## monoclinic CdNa6Sn2 (C2/m)
LAK results
electronic density of states near the Fermi level (within about 0.2 eV): 0.079 states/eV per atom

## gamma-glycine (C2H5NO2) (P31), P = 2 GPa
r2SCAN+D3(BJ) results
atomic volume: 7.1 Å3/atom
observed: C2H5NO2 (P32) at ambient pressure: volume 7.80 Å³/atom (173 K, diffraction)